formula & symmetry & case & functional & remark & result & experimental value \\
\hline
fluorine & P6$_3$/m & under an applied pressure of 2 GPa & HSE06+D3 & doubtful: the pseudopotential, basis or grid may have caused an error & unit-cell parameter a 8.209 Å; unit-cell parameter c 2.917 Å; density 2.224 g/cm3; dilatation ΔV/V -19.15 % & F2 (solid) at ambient pressure: density = 1.9 g/cm³ \\
Cu2GeSe3 & P31m & - & r2SCAN & - & unit-cell parameter a 6.830 Å; unit-cell parameter c 6.477 Å; density 5.541 g/cm3; average nearest-neighbour interatomic distance 2.381 Å & Cu2GeSe3 (tetragonal): density = 5.57 g/cm³ (300 K) \\
In$_3$GaP$_3$As & Cm & - & HSE06 & - & unit-cell parameter a 13.69 Å; length of lattice vector b 4.128 Å; unit-cell parameter c 7.166 Å; density 4.844 g/cm3; average nearest-neighbour interatomic distance 2.480 Å; conventional unit cell angle β 99.90 degrees & - \\
CaSbO$_2$Cl & P2$_1$/m & (001) in-plane biaxial strain of -1% & r2SCAN & - & unit-cell parameter a 6.387 Å; length of lattice vector b 3.981 Å; unit-cell parameter c 7.677 Å; density 4.036 g/cm3; average nearest-neighbour interatomic distance 2.216 Å; shortest O–neighbor distance in the first coordination shell 1.963 Å & - \\
Fe$_2$BiSbO$_8$ & Immm & +2.4% axial strain in the [100] direction & HSE06 & - & unit-cell parameter a 6.446 Å; length of lattice vector b 6.463 Å; unit-cell parameter c 6.647 Å; density 6.842 g/cm3; average lateral strain -0.896 % & - \\
SnGe$_3$ & P-4m2 & (001) in-plane biaxial strain of +1% & r2SCAN & - & unit-cell parameter a 4.211 Å; unit-cell parameter c 5.880 Å; density 5.360 g/cm3; average nearest-neighbour interatomic distance 2.540 Å; shortest Sn–neighbor distance in the first coordination shell 2.628 Å; maximum distance from Sn to its first-shell neighbors 2.628 Å & - \\
Nb$_2$Pd & I4/mcm & - & r2SCAN & - & unit-cell parameter a 6.373 Å; unit-cell parameter c 5.152 Å; density 9.276 g/cm3; average nearest-neighbour interatomic distance 2.665 Å & - \\
fergusonite lanthanum niobate & C2/c & - & r2SCAN & - & unit-cell parameter a 7.399 Å; length of lattice vector b 11.56 Å; unit-cell parameter c 5.240 Å; density 5.853 g/cm3; average nearest-neighbour interatomic distance 1.973 Å; conventional unit cell angle β 131.5 degrees & a = 7.358, b = 11.538, c = 5.213 Å (single crystal, single-crystal X-ray diffraction, on the paper's own axes), density = 5.906 g/cm³ (monoclinic, powder, X-ray density, XRD unit cell) \\
LiInSSe & I2$_1$2$_1$2$_1$ & -1.5% axial strain in the [100] direction & r2SCAN & - & unit-cell parameter a 5.698 Å; length of lattice vector b 5.932 Å; unit-cell parameter c 11.54 Å; density 3.963 g/cm3; average nearest-neighbour interatomic distance 2.480 Å; shortest Se–neighbor distance in the first coordination shell 2.547 Å & - \\
Sn3Pb3Si2 & P3m1 & - & r2SCAN & - & unit-cell parameter a 4.522 Å; unit-cell parameter c 15.04 Å; density 6.448 g/cm3; average nearest-neighbour interatomic distance 2.706 Å; shortest Si–neighbor distance in the first coordination shell 2.386 Å; maximum distance from Si to its first-shell neighbors 2.386 Å & - \\
TiCo$_2$Pt & P4/mmm & (001) in-plane biaxial strain of -1.5% & r2SCAN & doubtful & unit-cell parameter a 3.638 Å; unit-cell parameter c 3.845 Å; density 11.77 g/cm3; average nearest-neighbour interatomic distance 2.572 Å; shortest Co–neighbor distance in the first coordination shell 2.572 Å; maximum distance from Co to its first-shell neighbors 2.647 Å & - \\
Zr$_3$C$_2$ & P-3m1 & (11-20) in-plane biaxial strain of -0.75% & r2SCAN & - & unit-cell parameter a 3.333 Å; unit-cell parameter c 8.040 Å; density 6.355 g/cm3; average nearest-neighbour interatomic distance 2.275 Å; shortest C–neighbor distance in the first coordination shell 2.249 Å; maximum distance from C to its first-shell neighbors 2.390 Å & - \\
LaSnO & P4/nmm & - & r2SCAN & - & unit-cell parameter a 4.091 Å; unit-cell parameter c 8.411 Å; density 6.456 g/cm3; average nearest-neighbour interatomic distance 2.626 Å; mean bond length at the Sn site for 4-fold coordination 3.128 Å & - \\
Ba2CuO2F & R-3m & - & r2SCAN & - & unit-cell parameter a 4.224 Å; unit-cell parameter c 25.06 Å; density 5.007 g/cm3; average nearest-neighbour interatomic distance 2.235 Å & - \\
tungsten dioxide & Fm-3m & under an applied pressure of 15 GPa & r2SCAN & - & unit-cell parameter a 4.850 Å; density 12.57 g/cm3; average nearest-neighbour interatomic distance 2.100 Å; shortest O–neighbor distance in the first coordination shell 2.100 Å; maximum distance from O to its first-shell neighbors 2.100 Å; dilatation ΔV/V -4.116 % & WO2 (monoclinic, P21/c) at ambient pressure: density = 10.82 g/cm³ (X-ray density) \\
HfZr$_2$TiO$_8$ & Cmmm & - & r2SCAN & - & unit-cell parameter a 6.757 Å; length of lattice vector b 6.790 Å; unit-cell parameter c 6.352 Å; density 6.118 g/cm3; average nearest-neighbour interatomic distance 2.022 Å & - \\
HfNi$_2$Si$_2$ & I4/mmm & - & r2SCAN & - & unit-cell parameter a 3.724 Å; unit-cell parameter c 9.621 Å; density 8.762 g/cm3; average nearest-neighbour interatomic distance 2.371 Å; shortest Hf–neighbor distance in the first coordination shell 2.873 Å; maximum distance from Hf to its first-shell neighbors 3.042 Å & - \\
Ti2W3CN4 & P3m1 & - & r2SCAN & - & unit-cell parameter a 2.880 Å; unit-cell parameter c 13.95 Å; density 11.86 g/cm3; average nearest-neighbour interatomic distance 2.143 Å & - \\
Ge4S2SeTe & Cm & - & PBEsol & - & unit-cell parameter a 7.015 Å; length of lattice vector b 3.915 Å; unit-cell parameter c 12.94 Å; density 5.352 g/cm3; average nearest-neighbour interatomic distance 2.581 Å; conventional unit cell angle β 101.5 degrees & - \\
AgIn3 & P4/mmm & - & PBEsol & - & unit-cell parameter a 3.228 Å; unit-cell parameter c 8.655 Å; density 8.331 g/cm3; average nearest-neighbour interatomic distance 3.037 Å & - \\
Ru2NiAl3 & P-3m1 & +1.5% biaxial strain in the (0001) plane & r2SCAN & - & unit-cell parameter a 4.228 Å; unit-cell parameter c 5.040 Å; density 7.275 g/cm3; average nearest-neighbour interatomic distance 2.506 Å; shortest Ni–neighbor distance in the first coordination shell 2.520 Å; maximum distance from Ni to its first-shell neighbors 2.588 Å & - \\
Fe$_7$NiN$_2$ & I4/mmm & - & r2SCAN & doubtful: two programs disagree under PBEsol & unit-cell parameter a 5.404 Å & - \\
Ge$_5$C & P2$_1$ & +4.5% axial strain in the [010] direction & r2SCAN & - & unit-cell parameter a 5.571 Å; length of lattice vector b 6.402 Å; unit-cell parameter c 5.846 Å; density 5.977 g/cm3; average nearest-neighbour interatomic distance 2.192 Å; shortest C–neighbor distance in the first coordination shell 2.041 Å & - \\
WHf$_3$S$_8$ & P-6m2 & - & r2SCAN+rVV10 & - & unit-cell parameter a 3.432 Å; unit-cell parameter c 24.85 Å; density 6.395 g/cm3; average nearest-neighbour interatomic distance 2.518 Å & - \\